Calculated properties

compound & space group & system & theory & remark & result & observed \\
\hline
Ga2Al2N3P & P3m1, no. 156 & under an applied pressure of 5 GPa & hybrid DFT (HSE06) & - & near-Fermi-level density of states (DOS, window half-width ≈ 0.2 eV) 0.038 states/eV per atom & - \\
RuCoAl & Cmcm, no. 63 & - & DFT (r2SCAN) & - & formation energy from the elements -0.3 eV atom⁻¹ & - \\
Nb6NiGa & Pm-3, no. 200 & - & hybrid DFT (HSE06) & - & formation energy from the elements -0.1 eV atom⁻¹ & - \\
BaCaCdSe3 & Cmcm, no. 63 & using the BaCaCdS3 cell parameters & r²SCAN0 & - & theoretical minimum direct band gap 3.907 eV & - \\
InB3As4 & R3m & at 10 GPa & DFT (LDA) & - & theoretical band-gap energy 0.0 eV & - \\
Ca2Hf3O8 & C2/m & +0.75% shear strain between [100] and [010] & DFT (LDA) & - & strain energy Es 0.082 meV atom⁻¹; σ_shear 0.253 GPa & - \\
SrInO6I & P312, no. 149 & - & hybrid DFT (HSE06) & - & formation energy from the elements -1.4 eV atom⁻¹ & - \\
YCu & P63/mmc & - & DFT (LDA) & - & near-Fermi-level density of states (DOS, window half-width ≈ 0.2 eV) 1.195 states/eV per atom; mean Fermi speed 2.381 10⁵ m/s & - \\
Ca2Fe3CoSi2P2 & C2, no. 5 & - & DFT (r2SCAN) & - & theoretical density 4.873 g/cm3; mean NN distance 2.364 Å; cell parameter a 5.450 Å; b lattice parameter 9.745 Å; lattice constant c 5.450 Å; conventional unit cell angle β 90.08 degrees & - \\
Ni2CuGa & P4/mmm, no. 123 & using the Pt2CuGa cell parameters & AM05 & doubtful & mean Fermi speed 3.222 10⁵ m/s & - \\
Ta2Nb2S7Se & P3m1, no. 156 & - & rVV10 & - & formation energy from the elements -1.1 eV atom⁻¹ & - \\
CaCd2P2 & P-3m1, no. 164 & - & DFT (r2SCAN) & - & cell parameter a 4.294 Å; lattice constant c 7.051 Å; theoretical density 4.821 g/cm3; mean NN distance 2.698 Å & a = 4.277, c = 7.031 Å (diffraction), density 4.87 g/cm³ (CaAl2Si2 type, X-ray density, X-ray diffraction) \\